Formula & Space group & observed & Theory & Result \\
\hline
Be3(PO4)2·2H2O & C2/c & - & hybrid DFT (HSE06) & computed least direct gap 8.02 eV \\
HfWO4 & Cmmm & - & hybrid DFT (HSE06) & computed least direct gap 0.73 eV \\
Zn3(AsO4)2·4H2O & P-1 & - & hybrid DFT (HSE06) & computed least direct gap 5.27 eV \\
ordered CuBSe1.5S0.5 & C2 & - & hybrid DFT (HSE06) & computed least direct gap 2.36 eV; density 5.34 g/cm³; energy above competing phases 6 meV/atom \\
AgCuI2 (silver copper iodide) & I-42d & - & hybrid DFT (HSE06) & computed least direct gap 2.43 eV; computed band gap with spin-orbit coupling 2.20 eV \\
Zn2HfO4 (zinc hafnium oxide) & P4322 & - & hybrid DFT (HSE06) & computed least direct gap 4.64 eV \\
NiAs-type baria & P63/mmc & BaO (NaCl type, Fm-3m): smallest direct gap 3.98 eV (single crystal, 2 K, direct gap at X point); BaO (rocksalt, Fm-3m): band gap 4.0 eV & hybrid DFT (HSE06) & computed least direct gap 3.84 eV; computed band gap with spin-orbit coupling 3.80 eV \\
Tl2Sn2S5 (thallium tin sulfide) & C2/c & band gap 1.17 eV & hybrid DFT (HSE06) & computed least direct gap 2.19 eV \\
ordered AlAs0.5P0.5 & I-42d & - & hybrid DFT (HSE06) & computed least direct gap 2.14 eV; computed band gap with spin-orbit coupling 2.08 eV \\
Ag2SiS3 & P21/c & - & hybrid DFT (HSE06) & computed least direct gap 2.72 eV; computed band gap with spin-orbit coupling 2.51 eV \\
BaAg2SiS4 & I-42m & smallest direct gap 2.7 eV (powder, diffuse reflectance) & hybrid DFT (HSE06) & computed least direct gap 2.58 eV \\
Cs2NaAl3F12 (cesium sodium aluminum fluoride) & R-3m & - & hybrid DFT (HSE06) & computed least direct gap 9.48 eV; computed band gap with spin-orbit coupling 9.45 eV \\